Crystal; Space group; Case; Method; Remark; Result; experiment
NiMoNb2Ti2; P4mm, No. 99; +3% biaxial strain in the (110) plane, other dimensions held; EV93; -; theoretical band gap 0.00 eV; -
A15 Mo3Si; Pm-3n, No. 223; -; LAK; -; volume 15.1 Å³ per atom; volume 14.58 Å³/atom (diffraction)
Nb2FeS6; Cm, No. 8; +1.6% uniaxial strain along [010], other dimensions held; r²SCAN+D3(BJ); doubtful; hole mass (harmonic mean over directions) 2.212 m_e; -
SnTa2; P63/mmc, No. 194; -; SevenNet-0 (machine-learned potential); -; energy of formation 0.04 eV per atom; -
Bi2PbAgTe4; P2/m, No. 10; at 2 GPa; PBEsol; -; "lattice constant a 7.480 Å; lattice constant b 4.556 Å; lattice constant c 7.440 Å; density 8.755 g/cm³; mean distance to the nearest neighbour 3.039 Å; mean distance from the Pb site to its 6 nearest neighbours 3.108 Å"; -
Ni7Pt; P-6m2, No. 187; +1.2% biaxial strain in the (0001) plane; r2SCAN; -; "density of states within about 0.2 eV of the Fermi level 1.458 states/eV per atom; spin polarisation near the Fermi level -79.11 %; largest spin moment on one atom 0.841 μB; mean in-plane stress, positive in tension 4.321 GPa"; -
SnTa2Te6; C2/m, No. 12; -; rVV10; -; volume 30.2 Å³ per atom; -
CaPdGa; P21/c; -; HSE06; -; density of states within about 0.4 eV of the Fermi level 0.310 states/eV per atom; -
Co2AgCu3; P4/mmm; -; r2SCAN; -; volume 12.4 Å³ per atom; -
Pt5Mo; P4/mmm, No. 123; -; MS1; -; energy of formation -0.19 eV per atom; -
VBaS3; Pm-3m, No. 221; -; r2SCAN; -; "density 4.411 g/cm³; mean distance to the nearest neighbour 2.571 Å; lattice constant a 4.749 Å; mean distance from the S site to its 2 nearest neighbours 2.374 Å"; VBaS3 (hexagonal, P63/mmc): density 4.28 g/cm³ (X-ray diffraction)
Hg3MgSe2Te2; Cmm2, No. 35; on the lattice of MgCd3Se2Te2; r²SCAN0; -; theoretical band gap 1.51 eV; -
HgAgCr4Se8; F-43m, No. 216; -; PBEsol; -; lowest optical phonon at the zone centre (negative if imaginary) 56.72 cm⁻¹; -
Sn2Ti3Zr3; P-6m2, No. 187; -; BLYP; doubtful: it includes the strain energy of another functional's geometry; energy of formation -0.13 eV per atom; -
W5Cr2; C2/m, No. 12; +1.2% biaxial strain in the (010) plane; SevenNet-l3i5 (machine-learned potential); -; "energy relative to the unstrained cell 2.243 meV/atom; mean in-plane stress, positive in tension 1.974 GPa"; -
GaCuSi2O6; R3, No. 146; -; rSCAN; -; mean electron mass 0.37 electron masses; -